Simulation summary

monoclinic Zn2Mg2Ba in #12 by HSE06 => softest optical mode frequency at q = 0 (negative if unstable) 68.46 cm⁻¹
tetragonal Ga3Co2Mn in #123 by r2SCAN-L => total magnetic moment per atom 0.41 μB/atom
orthorhombic SnNi4Y2Si3 in #38 by PBEsol => K0 135 GPa
monoclinic MoWS4 in #8 by r2SCAN+rVV10 => mean atomic volume 18.1 Å3/atom
LiSn2I5 in C2, +1% uniaxial strain along [100] by PBEsol => ε(0) 29.0
Sr2GaSn in Amm2 by SevenNet-l3i5 (machine-learned potential) => mean atomic volume 33.4 Å3/atom
tetragonal TlKH2F4 in #97 by HSE06 => ΔHf -2.07 eV atom⁻¹
Ge7Sb in R3m by LDA (remark: doubtful: it includes the strain energy of another functional's geometry) => mixing energy relative to Sb and Ge in the R-3m structure 45.64 meV/atom
hexagonal Li5Na in #189 by LDA => mean atomic volume 21.5 Å3/atom
MgZn3S4 in P-4m2, on the lattice of MgCd3S4 by PBE0 => computed minimum direct band gap 3.366 eV [measured: Zn0.75Mg0.25S (alloy, P63mc): band gap = 3.95 eV (film, 300 K, optical transmission)]
trigonal InAuSb in #156 by MS2 => mean density of states in a window of roughly ±0.2 eV centred on EF 0.480 states/eV per atom, average vF 10.61 10⁵ m/s
InGa4Sb5 in I-4 by PBEsol => c44 35.74 GPa, isotropic Poisson ratio (VRH) 0.260, HV (empirical estimate) 4.251 GPa, polycrystalline longitudinal sound velocity 3.932 km s⁻¹, polycrystalline transverse sound velocity 2.240 km s⁻¹, Debye temperature from elastic wave velocities 239.4 K